hafnium indium carbide MAX phase by GGA-PBEsol -> volume per atom 17.2 Å³/atom
tetragonal Ga2PoS4 (I4/m, No. 87) by GGA-PBEsol -> calculated Eg 1.54 eV
ZrCoZn (Cmcm), -0.8% uniaxial strain along [001] by r²SCAN -> DOS within ~0.2 eV of EF 0.542 states/eV per atom, energy difference ΔE with respect to the unstrained lattice 0.475 meV/atom, axial stress under uniaxial loading (tensile positive) -1.312 GPa
monoclinic B3CTi2Zr4 (C2, No. 5) by WC -> volume per atom 15.0 Å³/atom
antiferroelectric potassium cyanide by LDA -> minimum optical phonon frequency ω_min at the Γ point (imaginary modes negative) 51.49 cm-1, mean clamped-ion dielectric constant 2.222, long-wavelength index of refraction (isotropic average) 1.491; vs measured: KCN (cubic, Fm-3m): refractive index = 1.41 (at 589 nm)
hexagonal CuIn (P6_3/mmc, No. 194), at 20 GPa by SOGGA -> minimum optical phonon frequency ω_min at the Γ point (imaginary modes negative) 147.0 cm-1
MgZnTe2 (Pmc21), -2.4% biaxial strain in the (100) plane by HSE -> calculated Eg 2.48 eV
hexagonal hafnium digermanide (P6_222, No. 180) by r²SCAN -> volume per atom 17.6 Å³/atom; vs measured: HfGe2 (Cmcm): volume = 18.03 Å³/atom (diffraction)
Ca2HfZrSb4 (P2/m) by rVV10 -> DOS within ~0.2 eV of EF 0.218 states/eV per atom
Cs3Ag2Cl (P4/mmm) by SevenNet-l3i5 (machine-learned potential) (remark: without LO-TO splitting) -> highest optical phonon frequency at Γ 86 cm-1
MgCd5S4Te2 (Cm) by SevenNet-0 (machine-learned potential) -> E_f -0.67 eV atom⁻¹
trigonal S2Sr3Te (P-3m1, No. 164) by MVS -> harmonic average of the effective mass of holes over crystal directions 0.571 m₀
zinc-blende gallium(III) nitride (F-43m, No. 216), +2.25% uniaxial strain along [111] by r²SCAN -> minimum optical phonon frequency ω_min at the Γ point (imaginary modes negative) 522.7 cm-1, Tr(κL)/3 at 300 K 195.7 W m⁻¹ K⁻¹, κL perpendicular to c at 300 K 199.1 W m⁻¹ K⁻¹, κL along the c axis at 300 K 188.8 W m⁻¹ K⁻¹, average κL at 300 K (isotopically pure) 274.0 W m⁻¹ K⁻¹; vs measured: GaN (P63mc): thermal conductivity = 2 W/(cm K) (single crystal, 1e+18 carriers per cm³, in the basal plane, 298 K, n-type, laser flash); unstrained GaN (phase not stated): thermal conductivity = 2.1 W/(cm K) (298 K, high-quality single crystal); unstrained GaN (wurtzite, P63mc): thermal conductivity = 225 W/(m K) (along c, low defect density, natural isotopes)
CrMn2Ni (Fm-3m) by OFR2 (remark: doubtful) -> net magnetization 1.25 Bohr magnetons per atom
rhombohedral lanthanum trialuminide (R-3m, No. 166) by HSE -> calculated Eg 0.00 eV
orthorhombic Mg5SSe4 (Immm, No. 71) by r²SCAN -> lattice constant a 3.824 Å, cell parameter along the b axis 5.413 Å, lattice parameter c 19.14 Å, mass density 3.936 g/cm3, mean nearest-neighbor separation 2.680 Å, distance from sulfur to the closest atom in its first coordination shell 2.631 Å
MnAgGa (P63/mmc) by GGA-PBEsol -> mass density 8.546 g/cm3, mean nearest-neighbor separation 2.593 Å, lattice constant a 4.366 Å, lattice parameter c 5.473 Å, Ag-site bond length averaged over the 11 nearest neighbours 2.750 Å
Mg2AuN (R3m) by PET-MAD-S 1.6 (machine-learned potential) -> volume per atom 14.3 Å³/atom
cubic La6LuO2Sc (Fm-3m, No. 225), +1% biaxial strain in the (001) plane, other dimensions held by r²SCAN (remark: without LO-TO splitting) -> highest optical phonon frequency at Γ 301 cm-1
tetragonal BiCs2Mg2Sb (P4mm, No. 99) by GGA-PBEsol -> ΘD (elastic) 154.7 K
orthorhombic potassium aurate (Cmcm, No. 63), +0.75% biaxial strain in the (001) plane by optB88-vdW -> energy difference ΔE with respect to the unstrained lattice 0.439 meV/atom, mean in-plane normal stress in the tension-positive convention 0.492 GPa
tetragonal HfIn4Ta (P4/mmm, No. 123) by MACE-MPA-0 (machine-learned potential) -> E_f 0.03 eV atom⁻¹
orthorhombic GeSi5 (Cmc2_1, No. 36) by GGA-PBEsol -> E_f 0.10 eV atom⁻¹
rhombohedral As3Ga2In5Sb4 (R3m, No. 160) by r²SCAN+SOC -> calculated Eg 0.00 eV